Simulation summary

Calculations on GaMg6Ba2Si2 in Cm, #8 with BLYP yield a density of states within about 0.4 eV of the Fermi level of 0.431 states/eV per atom.
With r2SCAN+SOC, we obtain for Ga2CuTi in Cmcm, #63 a calculated band gap of 0.00 eV.
Calculations on AuZnAs in P4/nmm with HSE06 (remark: doubtful) yield a density of states within about 0.4 eV of the Fermi level of 0.333 states/eV per atom.
With MACE-MPA-0 (machine-learned potential), we obtain for Ti3Si in Fm-3m a longitudinal speed of sound in a polycrystal of 7.098 km/s, a transverse speed of sound in a polycrystal of 3.247 km/s and an elastic Debye temperature of 440.8 K.
Calculations on Ga6N3As2Sb in Cm, #8 with PBEsol yield a formation energy of -0.14 eV per atom.
With GW (G₀W₀@PBE), we obtain for AlAuHf2 in I4/mmm, #139 a calculated band gap of 0.00 eV.
With r2SCAN+D3(BJ), we obtain for In2La2O4I3Br in I4mm, #107 a volume of 23.8 Å³ per atom.
With r²SCAN, we obtain for GaPd6Ca2 in C2/m, #12 (+1% uniaxial strain along [100]) a calculated band gap of 0.00 eV.
With HSE06, we obtain for La2Rh4FeP3 in P-4m2 a magnetic moment of 0.33 μB per atom.
With B1WC, we obtain for Rb4KNaSb2 in P-6m2 a calculated band gap of 0.83 eV.
With r²SCAN, we obtain for NiPtFe2N in P4/mmm, #123 a bulk modulus of 220 GPa.
Calculations on SnC9Si2 in P-4m2, #115 (+1.2% uniaxial strain along [110]) with HSE06 (remark: doubtful) yield a calculated smallest direct gap of 0.914 eV.
Calculations on copper chromium disulfide in P63/mmc, #194 with HSE06 yield a largest spin moment on one atom of 3.001 μB. In the lab, CuCrS2 (R3m) shows an ordered moment of 2.37 μB (for Cr, by neutron diffraction).
Calculations on TiZr4O5 in C2/m, #12 with r²SCAN yield a density of states within about 0.2 eV of the Fermi level of 0.232 states/eV per atom.
Calculations on Ge4Sn2SeTe5 in P3m1, #156 with PBEsol yield a volume of 27.0 Å³ per atom.
With r²SCAN, we obtain for FeNi5Au2N2 in I4/mmm a density of states within about 0.2 eV of the Fermi level of 0.744 states/eV per atom, a spin polarisation near the Fermi level of -38.76 % and a largest spin moment on one atom of 3.067 μB.
Calculations on SnAgPd2 in Pmmm, #47 with r2SCAN-L (remark: doubtful: it includes the strain energy of another functional's geometry) yield a formation energy of -0.27 eV per atom.
Calculations on SrTlO6I in P312 with HSE06 yield a formation energy of -1.13 eV per atom.
With MACE-MPA-0 (machine-learned potential), we obtain for Cu8RhCoPt4 in P2/m, #10 (remark: without LO-TO splitting) a highest zone-center phonon of 238 cm⁻¹.
Calculations on Sn2VTiS8 in P-3m1, #164 (-1.2% biaxial strain in the (0001) plane) with r2SCAN+D3(BJ) yield a magnetic moment of 0.08 μB per atom.
Calculations on Fe6Co in R-3m, #166 with PBEsol yield a volume of 9.8 Å³ per atom.
Calculations on C18H10Cl2O2S2 in P-1, #2 (at 3 GPa) with PET-OMAD-S+D3(BJ) (machine-learned potential) yield a volume of 9.2 Å³ per atom. Measurements on C18H10Cl2O2S2 (P-1) at ambient pressure find a volume of 11.20 Å³/atom (130 K, diffraction).
Calculations on Li2Tl2SeTe in P4mm, #99 with rSCAN yield a calculated smallest direct gap of 1.220 eV.
With LDA+U, we obtain for CrBiCl6 in C2, #5 (spins up-up-down) a magnetic moment of 0.12 μB per atom.
Calculations on BC8 carbon with r²SCAN yield an energy relative to the C2/m structure of 550.6 meV/atom.
Calculations on AuNiPd6 in P4/mmm, #123 (spins alternating (001) planes) with r²SCAN yield a lattice constant a of 3.917 Å, a lattice constant c of 7.744 Å, a density of 12.50 g/cm³ and a mean distance to the nearest neighbour of 2.706 Å.
Calculations on C2H6Br5SeTa in Cmc21, #36 (-0.8% biaxial strain in the (100) plane) with r2SCAN+D3(BJ) yield a hole mass (harmonic mean over directions) of 2.189 m_e, an energy relative to the unstrained cell of 0.197 meV/atom and a mean in-plane stress, positive in tension of -0.167 GPa.
With HSE06, we obtain for Zn4SnTe4Se in Cm a mean distance from the Zn site to its 4 nearest neighbours of 2.638 Å.
With HISS, we obtain for C10H8ClNO2S in P-1, #2 a calculated smallest direct gap of 5.407 eV.
With PBEsol, we obtain for Ir3Fe in Cmcm, #63 a volume of 13.4 Å³ per atom.
Calculations on Eu4Sb2O in I4/mmm, #139 (+0.8% biaxial strain in the (001) plane) with PBEsol (remark: doubtful: the average over energy may be far from the value at the Fermi level itself, and can even change the other way) yield a density of states within about 0.2 eV of the Fermi level of 1.151 states/eV per atom.
With HSE06+D3, we obtain for indium monosulfide in P63/mmc, #194 an electron effective mass of 0.20 electron masses. Measurements on InS (orthorhombic, Pnnm) find an electron mass of 0.4 m_e.